* Li$_{5}$NbO$_{5}$ (lithium niobium oxide) in C2/m, Li-site Pb (site 2 of 3), 1-in-15 replacement: DFT-PBEsol lattice parameter a 9.879 Å, lattice parameter b 4.049 Å, cell length c 5.907 Å, mean distance between the dopant and its 5 nearest neighbours 2.437 Å, ΔV$_{atom}$/V$_{atom}$ 3.570 %
* α-SrSi$_{2}$: r²SCAN+D4 formation energy per atom -0.4 eV per atom; vs measured: SrSi2 (I41/amd): formation enthalpy = -120.9 kJ/mol (298 K, Knudsen effusion mass spectrometry and weight loss)
* CsCl-type RuTi, Ti-site W, 12.5% W doping: DFT (r2SCAN) (remark: doubtful) N(E) within ~0.4 eV of E$_{F}$ 0.468 states/eV per atom
* ordered In$_{0.5}$Ga$_{0.25}$Al$_{0.25}$Sb$_{0.25}$As$_{0.75}$ in Cm: DFT-PBEsol computed band gap E$_{g}$ 0.0 eV